DFT results

In4GaAsSb4 (space group Imm2), at 6 GPa by PET-OMat-S (machine-learned potential) (remark: without LO-TO splitting) → highest zone-center phonon 225 cm⁻¹
ScLuYb6O2 (space group Fm-3m) by DFT (r2SCAN) (remark: doubtful; without LO-TO splitting) → highest zone-center phonon 227 cm⁻¹
Zn2SSe (space group P3m1) by DFT (PBEsol) (remark: without LO-TO splitting) → highest zone-center phonon 302 cm⁻¹
W2GaC (space group R3m), -1.2% biaxial strain in the (0001) plane by DFT (r2SCAN) (remark: without LO-TO splitting) → highest zone-center phonon 699 cm⁻¹
NbTa2HfC4 (space group Pmm2) by PET-OMAD-S (machine-learned potential) (remark: without LO-TO splitting) → highest zone-center phonon 673 cm⁻¹
Ag3AsSe4 (space group P-43m) by hybrid DFT (HSE06) (remark: without LO-TO splitting) → highest zone-center phonon 265 cm⁻¹
PbCl4 (space group I-42m), at 3 GPa by sX-LDA (remark: without LO-TO splitting) → highest zone-center phonon 363 cm⁻¹
CuRuLaCa (space group Amm2) by vdW-DF-C09 (remark: without LO-TO splitting) → highest zone-center phonon 211 cm⁻¹
ordered InAs0.25P0.75 (space group Cm), on the lattice of In4SbP3 by SevenNet-0 (machine-learned potential) (remark: without LO-TO splitting) → highest zone-center phonon 268 cm⁻¹
ordered Cd0.5Zn0.5GeBi2 (space group I-4), -3% biaxial strain in the (001) plane by DFT (r2SCAN) (remark: without LO-TO splitting) → highest zone-center phonon 192 cm⁻¹
titanium diselenide (space group P21/c) by CHGNet 0.3.0 (machine-learned potential) (remark: without LO-TO splitting) → highest zone-center phonon 236 cm⁻¹
ε-indium sulfide by DFT (PBEsol) (remark: without LO-TO splitting) → highest zone-center phonon 334 cm⁻¹; vs experiment: In2S3 (beta, I41/amd): highest zone-centre phonon = 368 cm⁻¹ (300 K, Raman)
Ti7Au (space group P4/mmm) by GFN1-xTB (tight binding) (remark: without LO-TO splitting) → highest zone-center phonon 311 cm⁻¹
wurtzite magnesium selenide, -4.5% biaxial strain in the (10-10) plane by BLYP (remark: without LO-TO splitting) → highest zone-center phonon 291 cm⁻¹
MgTl2S4 (space group R-3m) by BEEF-vdW (remark: without LO-TO splitting) → highest zone-center phonon 335 cm⁻¹
ordered W0.5Mo0.5Pt2 (space group P4/mmm), +2.4% uniaxial strain along [001] by DFT (r2SCAN) (remark: without LO-TO splitting) → highest zone-center phonon 225 cm⁻¹